Calculated properties

| crystal | symmetry | case | theory | remark | result | experiment |
|---|---|---|---|---|---|---|
| TiNb₂C₂ (titanium niobium carbide) | C2/c | (131)-oriented surface | r2SCAN | - | work function 3.9 eV | - |
| AlAs₁₋ₓSbₓ (x = 0.5)/Al₀.₅Ga₀.₅As₀.₅Sb₀.₅ heterojunction grown on GaAs₀.₅Sb₀.₅(001) | - | - | HSE06 with spin–orbit coupling | - | electron barrier from the first layer into the second 0.128 eV; hole barrier from the first layer into the second -0.217 eV; calculated first layer's gap 1.50 eV; calculated second layer's gap 1.41 eV | - |
| hexagonal CdS(10-10)/CdAs₂(100) stack | - | - | r2SCAN+rVV10 | - | work of separation 0.493 J/m²; shortest distance across 2.56 Å; interface dipole 0.00690 eV | - |
| trigonal GeO₂(10-10)/LaBO₃(100) stack, lattice match 2 | - | - | r2SCAN+rVV10 | - | work of separation 1.63 J/m²; shortest distance across 1.51 Å; interface dipole 1.26 eV | - |
| cubic GeTe(100)/hexagonal MoTe₂(0001) stack | - | - | r2SCAN+rVV10 | - | work of separation 0.377 J/m²; shortest distance across 3.79 Å; interface dipole -0.0125 eV | - |
| HfO₂(111) (baddeleyite type)–Ni(001) interface | - | - | r2SCAN+rVV10 | this method failed a lab check: a work of adhesion's change between two substrates | work of separation 1.59 J/m²; work of adhesion (at most twice the metal's surface energy) 1.59 J/m²; contact angle 117 degrees | - |
| rocksalt burnt lime | Fm-3m | - | an optimally tuned hybrid | - | calculated band gap 6.4 eV | band gap = 7.0 eV |
| ZnTe(110)/CuInTe₂(110) stack | - | - | r2SCAN+rVV10 | - | work of separation 0.882 J/m²; shortest distance across 2.56 Å; interface dipole 0.00174 eV | - |
| hexagonal C(0001)/Ag₂BaGeS₄(110) stack | - | - | r2SCAN+rVV10 | - | shortest distance across 3.03 Å; interface dipole -0.252 eV | - |
| Fm-3m Al(111) on P-31c Ti3O(0001) | - | - | r2SCAN+rVV10 | - | work of separation 3.66 J/m²; shortest distance across 2.61 Å; contact potential -0.531 eV | - |
| NbAs₂(20-1)/BeTe(110) stack | - | - | r2SCAN+rVV10 | - | shortest distance across 2.25 Å; interface dipole 0.725 eV | - |
| RuS₂(100)/KMgF₃(100) interface | - | - | r2SCAN+rVV10 with HSE06 band edges | - | valence offset (film less substrate) 3.04 eV; conduction offset (film less substrate) -5.00 eV | - |
| Ta₂B(001)/InGaO₃(11-20) | - | - | r2SCAN+rVV10 with HSE06 band edges | this method failed a lab check: a barrier's change between two metals on one substrate | electron barrier -0.140 eV; hole barrier 3.44 eV | - |
| In0.4375Al0.5625As0.75Sb0.25/In0.4375Al0.5625As on InP(001) | - | - | HSE06 with spin–orbit coupling | - | electron barrier from the first layer into the second -0.0726 eV; hole barrier from the first layer into the second 0.354 eV; calculated first layer's gap 1.25 eV; calculated second layer's gap 1.53 eV | - |
| RuAl₂(111)/MoSe₂(0001) interface | - | - | r2SCAN+rVV10 with HSE06 band edges | - | valence offset (film less substrate) 1.26 eV; conduction offset (film less substrate) 0.457 eV | - |
| KCl(100)/Ba₂HfS₄(001) interface | - | - | r2SCAN+rVV10 with HSE06 band edges | - | valence offset (film less substrate) -2.60 eV; conduction offset (film less substrate) 2.37 eV | - |